compound	space group	case	theory	remark	cell volume per atom [A^3/atom]	observed
HfZrSi2	P4/mmm	+2% uniaxial strain along [100]	SevenNet-l3i5 (machine-learned potential)	-	20	-
Sr<sub>2</sub>Au<sub>3</sub>Ag<sub>4</sub>	Fmmm, #69	+1.5% uniaxial strain along [001]	MACE-MPA-0 (machine-learned potential)	-	23	-
ErV2	P6/mmm	-	MACE-MPA-0 (machine-learned potential)	doubtful: it relaxed to a cell whose proportions differ from the given one's by over 8%	19	-
ordered Zr<sub>0.75</sub>Ti<sub>0.25</sub>Se<sub>2</sub>	Immm, #71	-	hybrid DFT (HSE06)	-	26	-
NbIr<sub>2</sub>Ni	Cmcm, #63	-	MACE-MPA-0 (machine-learned potential)	-	14	-
LaPt<sub>3</sub>B	P4mm, #99	-	PET-OMat-S (machine-learned potential)	-	17	-
tetragonal InTe	I4/mcm, #140	+1.6% uniaxial strain along [001]	PET-OMat-S (machine-learned potential)	-	34	unstrained InTe (Fm-3m): volume 29.22 Å³/atom (diffraction)
UBC	Cmcm, #63	+1.6% biaxial strain in the (001) plane	DFT (r2SCAN)	-	12	-